- Ta₂O₅ (010) surface (Cmmm), 13.0 Å thick layer: HSE06@PBE ionisation energy 6.82 eV
- Ti₃SnS₈ (P3̄m1), 2D sheet, 1L: r²SCAN+rVV10 ionisation energy 6.35 eV
- ordered Hg₀.₅Zn₀.₅S₀.₅Se₀.₅ (112̄0) surface (P3m1), 8.1 Å thick layer: optB88-vdW ionisation energy 6.04 eV
- Pb2SeTe (R-3m), (11-20) surface, 4.5 Å film: HSEsol ionisation energy 5.30 eV
- ordered InTe₀.₂₅Se₀.₂₅S₀.₅ (Cm), 2D sheet, 1L: LDA (remark: doubtful) ionisation energy 6.04 eV
- Bi₂O₂Te (101) surface (I4/mmm), 11.4 Å thick layer: PBEsol ionisation energy 3.95 eV
- β-Lu₂Si₂O₇ (110) surface, 10.6 Å thick layer: revPBE ionisation energy 6.35 eV
- ordered SnS₀.₅Se₀.₅ (P2₁/m), 2D sheet, 1L: HSE03 ionisation energy 4.62 eV
- GeSiO4 (I41md), (110) surface, 8.6 Å film: LDA ionisation energy 8.80 eV
- α-CsCl (110) surface (Pm3̄m), 17.2 Å thick layer: HSE06@PBE ionisation energy 6.44 eV [expt.: CsCl (Pm-3m): ionisation energy = 7.71 eV (photoelectric threshold)]
- CsI, (001)-oriented slab, t ≈ 8 Å, outermost Cs atoms replaced with Tl: HSE03 ionisation energy 6.25 eV
- TiO₂ (101̄1) surface (P3₁21), 3.9 Å thick layer: HSE06 ionisation energy 8.52 eV [expt.: TiO2 (anatase, I41/amd): ionisation energy = 7.3 eV (valence band maximum relative to vacuum)]
- alpha-quartz SiO2 (P3121), (0001) surface, 9.1 Å film: PBEsol ionisation energy 8.38 eV [expt.: SiO2 (amorphous): ionisation energy = 9.4 eV]
- SnGeTe2, sheet: PBE (remark: doubtful) ionisation energy 4.42 eV
- GeSb₂Se₄ (R3m), 2D sheet, 1L: LDA (remark: doubtful) ionisation energy 5.76 eV
- Na₃Cl₂Br (110) surface (I4/mmm), 8.6 Å thick layer: r²SCAN+D3(BJ) ionisation energy 6.84 eV
- beta-GaS (P63/mmc), sheet, 4 layers: PBE0@PBE ionisation energy 6.51 eV [expt.: GaS (P63/mmc): ionisation energy = 6.5 eV (ultraviolet photoemission in ultrahigh vacuum)]
- orthorhombic FeTe₂ (001) surface, 7.8 Å thick layer: r2SCAN (remark: doubtful) ionisation energy 4.90 eV
- rock-salt PbTe (Fm-3m), (110) surface, 11.4 Å film: HSE06@PBE ionisation energy 4.66 eV [expt.: PbTe (Fm-3m): ionisation energy = 5 eV (photoemission threshold)]
- zinc blende GaP (110) surface, 15.4 Å thick layer: PBE+D4 ionisation energy 5.28 eV [expt.: ionisation energy = 6.01 eV ((110) face)]
- ordered GaP₀.₅Sb₀.₅, (112̄0)-oriented slab, ~8 Å thick ({110} of the parent cubic lattice), outermost Sb replaced by Bi: PBE ionisation energy 4.57 eV
- AlBN₂ (112̄0) surface (R3m), 5.7 Å thick layer: HSE06@PBE ionisation energy 6.22 eV
- MgO (100) surface (P4₂/mnm), 5.6 Å thick layer: PBE ionisation energy 5.74 eV [expt.: MgO (rock-salt, Fm-3m): ionisation energy = 6.7 eV ((100) face)]
- LaYO₃, (010)-oriented slab, ~8 Å thick, indexed on the ordered crystal's axes: LDA ionisation energy 4.58 eV